Sr2AuSb (P4/mmm) by DFT-LDA -> formation energy from the elements -0.9 eV atom⁻¹
Ta2NbRe (Fm-3m) by rMS-RPBEl -> electronic density of states near the Fermi level (within about 0.2 eV) 0.729 states/eV per atom, average Fermi velocity 6.464 10⁵ m/s
NaAgS (F-43m) by PET-OMAD-S (machine-learned potential) -> atomic volume 20 Å3/atom
orthorhombic KAlS2 (Ama2) by AFQMC -> E_coh 4.098 eV atom⁻¹
titanite-type CaGe2O5 (C2/c), biaxial ε∥ = -1%, (001) plane by r2SCAN meta-GGA -> minimum optical phonon frequency ω_min at the Γ point (imaginary modes negative) 78.71 cm-1, mean clamped-ion dielectric constant 3.533, mean long-wavelength refractive index 1.879
orthorhombic KAlH2 (Cmcm) by evGW0@r2SCAN -> calculated direct band gap 2.572 eV
rhombohedral TiW2N3 (R32) by OFR2 -> formation energy from the elements -1.0 eV atom⁻¹
hexagonal Be3N2 (triberyllium dinitride) (P63/mmc), biaxial ε∥ = -1.2%, (0001) plane by TM -> calculated direct band gap 4.753 eV; vs lab value: Be3N2 (Ia-3): band gap = 3.8 eV (film, ellipsometry)
orthorhombic FrCs3Br4 (Cmmm) by HSEsol -> calculated direct band gap 5.304 eV
cubic CaCu4Tl (F-43m) by vdW-DF-C09 (remark: without LO-TO splitting) -> highest Γ-point phonon frequency 259 cm-1
cubic TiOs2Sn (Fm-3m) by HISS -> Hill-averaged Poisson ratio 0.259, longitudinal acoustic velocity (polycrystalline average) 5.788 km s⁻¹, vt (polycrystal) 3.303 km s⁻¹, Debye temperature from elastic constants 441.4 K
cubic RhSn2 (Fm-3m) by HSE06 hybrid DFT -> formation energy from the elements -0.5 eV atom⁻¹
Rh3Cu6InSn2 (C2/m), +4.5% shear strain between [010] and [100] by PET-OMat-S (machine-learned potential) (remark: without LO-TO splitting) -> highest Γ-point phonon frequency 234 cm-1
NbMo (C2/m) by DFT (PBEsol) (remark: without LO-TO splitting) -> highest Γ-point phonon frequency 255 cm-1
monoclinic HfZrSnS6 (Cm), biaxial ε∥ = +1%, (001) plane by rVV10 (remark: without LO-TO splitting) -> highest Γ-point phonon frequency 316 cm-1
monoclinic Pt5Ge (C2/m) by HSE06 hybrid DFT -> atomic volume 15 Å3/atom
rhombohedral Ge3Sb2S6 (R3m) by rVV10 -> bulk modulus 33 GPa
monoclinic BeZnSi2Sb2P2 (C2) by HSE06 hybrid DFT -> formation energy from the elements -0.1 eV atom⁻¹
cubic K3TeO4Cl (P-43m) by MACE-MPA-0 (machine-learned potential) -> bulk modulus 25 GPa
hexagonal MoRh (P-6m2) by optB88-vdW -> resistivity–mean free path product in the basal plane 6.002 10⁻¹⁶ Ω m², ρλ along the c-axis 5.822 10⁻¹⁶ Ω m²
Ca2PtAuP2 (P-6m2) by optPBE-vdW -> single-crystal elastic constant C33 96.74 GPa, single-crystal elastic constant C44 27.96 GPa, Hill-averaged Poisson ratio 0.313, longitudinal acoustic velocity (polycrystalline average) 4.193 km s⁻¹, vt (polycrystal) 2.188 km s⁻¹, Debye temperature from elastic constants 264.5 K
zinc-blende CdS (F-43m), +1.5% uniaxial strain along [111] by r2SCAN meta-GGA -> calculated direct band gap 1.488 eV; vs lab value: unstrained CdS (F-43m): band gap = 2.5 eV
orthorhombic TiSi4C5 (Imm2) by PET-OMAD-S (machine-learned potential) (remark: without LO-TO splitting) -> highest Γ-point phonon frequency 840 cm-1
cinnabar (mercury(II) sulfide) (P3221) by HSE06 hybrid DFT -> calculated bandgap 2.2 eV; vs lab value: band gap = 2.0 eV (α (cinnabar, hexagonal))